First-principles data

At the DFT (PBEsol) level, zincblende ZnS (uniaxially strained by -1% along [111]) shows an atomic volume of 19 Å^3/atom. As measured, unstrained ZnS (F-43m) has a volume of 20.51 Å³/atom (diffraction).